chalcopyrite silver indium sulfide (#122), Mo atom occupying an Ag lattice site / the study of a defect (r2SCAN, against HSE06's band edges) / ΔH_f of the defect at E_F = E_VBM + E_g/2 in its most favorable growth limit: 3.05 eV
orthorhombic ScGa15Mo8O48 (#42) / r2SCANh / calculated E_gap: 1.9 eV
(001)-oriented orthorhombic calcium hafnate surface (#62) / RPBE / adsorption energy of atomic fluorine at the GGA-RPBE level: 0.491 eV
rhombohedral PtSi64 (#166), Ag interstitial defect / the study of a defect (r2SCAN, against HSE06's band edges) / ΔH_f of the defect at E_F = E_VBM + E_g/2 in its most favorable growth limit: 1.87 eV / formation energy of the interstitial with the Fermi level at midgap, referenced to the pure element: 1.87 eV
perovskite praseodymium gallate / HSE06 with spin-orbit coupling where it matters, at 300 K (remark: without spin-orbit coupling) / electron density-of-states effective mass (HSE06): 0.44 m₀
(11-1)-oriented monoclinic Y12Bi3AsO28 surface (#12) / r2SCAN (remark: may be polar) / surface formation energy: 1.2 J m-2
tetragonal KBeAsO4 (#82) / r2SCAN / density: 3.19 g/cc / E_compound − E_competing phases: 14 meV per atom / cohesive energy: 4.78 eV/atom
(010)-oriented orthorhombic Y2Te5 surface (#63) / the study of adsorption in HSE06+D4 (starting from r2SCAN+rVV10's structures) / adsorption energy E_ads of CO calculated using HSE06 with the D4 dispersion correction: -0.12 eV
monoclinic Bi8Ge7RuTe20 (#8) / r2SCAN+rVV10 / calculated E_gap: 0.5 eV
(11-20)-oriented rhombohedral CdAlBiTe surface (#160) / the study of adsorption in HSE06+D4 (starting from r2SCAN's structures) / ΔE_H* (HSE06+D4): 0.39 eV
cubic CaSiF6 (calcium hexafluorosilicate) (#225) / a hybrid's calculation of manganese's light (HSE06 ΔSCF on r2SCAN+U's structure, scaled to measurement) / Mn²⁺ emission energy: 2.555 eV
hexagonal SrPb3O4 (#190) / r2SCAN / density: 8.15 g/cc / E_compound − E_competing phases: 46 meV per atom / cohesive energy: 4.33 eV/atom